Calculated properties

Experimentally, IrZrSb (F-43m) has an optical gap of 1.9 eV (diffuse reflectance). Calculations on IrZrSb in F-43m with r2SCAN yield a calculated band gap of 1.67 eV. Calculations on TaZrO4 in C2/m with HSE06 yield a calculated band gap of 1.12 eV. Calculations on Ge2Sb2Se5 in P-3m1 with HSE06 yield a calculated band gap of 0.36 eV. Calculations on CdBeSi2As4 in I-4 with HSE06 yield a calculated band gap of 1.80 eV. With HSE06, we obtain for Dy2TeSe2 in Immm (remark: 4f levels left out) a calculated band gap of 2.04 eV. Calculations on NdSiSe3 in P21/c with HSE06 (remark: 4f levels left out) yield a calculated band gap of 2.73 eV. Calculations on AgKSe in P4/nmm with r2SCAN+rVV10 yield a calculated band gap of 0.91 eV. Calculations on In2Rh2Th in Cmc21 with r2SCAN yield a calculated band gap of 0.00 eV. Calculations on HgBe2Te3 in Cc with HSE06 yield a calculated band gap of 2.13 eV. Experiment gives Nb3LaO9 (perovskite) a band gap of 3.22 eV. With HSE06, we obtain for Nb3LaO9 in C2/m a calculated band gap of 3.33 eV. Calculations on tantalum oxide phosphate in P4/n with HSE06 yield a calculated band gap of 5.55 eV. Calculations on K3GaS3 in P21/c with r2SCAN yield a calculated band gap of 3.38 eV. Calculations on Ga2CuAsTe2 in I-4m2 with HSE06 yield a calculated band gap of 0.86 eV. Calculations on BiLiSi2O6 in C2/c with HSE06 yield a calculated band gap of 5.10 eV. Calculations on InNb3O9 in Cc with r2SCAN yield a calculated band gap of 2.81 eV. Calculations on Bi2Ra4O in I4mm with HSE06 yield a calculated band gap of 0.92 eV. Calculations on MoScO4 in P-1 (no spin) with r2SCAN+rVV10 yield a calculated band gap of 0.97 eV. With HSE06, we obtain for Ga2Si2O7 in P21/c a calculated band gap of 5.89 eV. Measurements on Sc2ZnSe4 (Fd-3m) find a band gap of 1.35 eV (powder, diffuse reflectance). Calculations on Sc2ZnSe4 spinel with HSEsol yield a calculated band gap of 0.88 eV. With DD-r2SCANH with spin-orbit coupling, we obtain for TaO5As in Pnma a calculated band gap of 6.09 eV. With HSE06, we obtain for Al3CuAs2Te2 in P-4m2 a calculated band gap of 1.59 eV. With HSE06, we obtain for Cu2CdSiSe2S2 in C2 a calculated band gap of 1.88 eV. With DD-RSH-CAM with spin-orbit coupling, we obtain for BiCa2F in P21/c a calculated band gap of 1.30 eV. With r2SCAN+rVV10, we obtain for Nb6TlTe3S5 in P-6 a calculated band gap of 0.00 eV.